Simulation summary

crystal	space group	measured	theory	mean atomic volume [Å3/atom]
Bi4GeTe7	No. 164	-	rev-vdW-DF2	33.5
TiMn2	No. 194	volume 13.27 Å³/atom (diffraction)	optB88-vdW	12.5
Ba2YGaTe5	No. 36	volume 34.73 Å³/atom (153 K, diffraction)	MS2	35.7
PrPt	No. 62	-	rVV10	25.5
chromium hexacarbonyl	No. 62	volume 14.88 Å³/atom (11 K, diffraction)	DFT (PBE)	19.7
D022 TiAl3	I4/mmm	-	PBE+D3	15.3
chromium germanium carbide MAX phase	-	-	BLYP	11.9
C14 ScFe2	No. 194	ScFe2 (Fd-3m): volume 14.53 Å³/atom (diffraction)	DFT (LDA)	12.7
1T-titanium diselenide	-	volume 21.80 Å³/atom (diffraction)	HSE06+D3	20.2
pyrite-type manganese ditelluride	-	volume 27.89 Å³/atom (diffraction)	DFT (PBE)	24.1
La2ZrS5	No. 62	volume 21.71 Å³/atom (100 K, diffraction)	DFT (r2SCAN)	22.2
Pb4V2O4(Se2O5)(SeO3)4	No. 43	volume 15.07 Å³/atom (296 K, diffraction)	r2SCAN+D3	14.9
iron phosphorus trisulfide	No. 12	volume 19.73 Å³/atom (diffraction)	HSEsol	20.0
Cr3Si-type Mo3Al	-	-	DFT (PBE)	15.3
AlB2-type hafnium diboride	-	volume 9.90 Å³/atom (diffraction)	rev-vdW-DF2	9.9
SmNbO4	C2/c	-	RPBE	13.8
chalcopyrite silver indium telluride	-	volume 33.02 Å³/atom (diffraction)	HSEsol	32.8
ZnB12O14(OH)10	P21/c	volume 8.94 Å³/atom (296 K, diffraction)	AM05	9.1
titanium dibromide	No. 164	-	SCAN	27.4
face-centered cubic palladium	-	volume 14.71 Å³/atom (diffraction)	r2SCANh	14.9
LiH	Fm-3m	volume 8.45 Å³/atom (diffraction)	rVV10	8.0
CsCl-type cesium bromide	No. 221	-	hybrid DFT (HSE06)	40.9
Ba2YCu4O8	Cmmm	volume 13.42 Å³/atom (11 K, diffraction)	revPBE+D3	13.5
tetragonal CsAuI3 perovskite	I4/mmm	volume 41.49 Å³/atom (297 K, diffraction)	r2SCANh	43.0
Li3NiCoMnO6	C2	-	HSEsol	8.1
BaCuSF	P4/nmm	-	optB88-vdW	19.1
Ba4B11O20F	No. 36	volume 12.04 Å³/atom (296 K, diffraction)	LAK	12.3
zircon-type yttrium chromate(V)	-	volume 13.17 Å³/atom (diffraction)	LAK	13.5
B1 strontium oxide	-	volume 17.18 Å³/atom (diffraction)	BLYP	18.1
plattnerite (lead dioxide)	-	volume 13.88 Å³/atom (diffraction)	HSEsol	13.5
PtTe	R-3m	volume 22.65 Å³/atom (diffraction)	B3LYP	25.2
Ti2Ga	No. 194	volume 16.15 Å³/atom (diffraction)	MACE-MPA-0 (a learned potential that was trained on PBE), at its own relaxed structure and not DFT's	16.2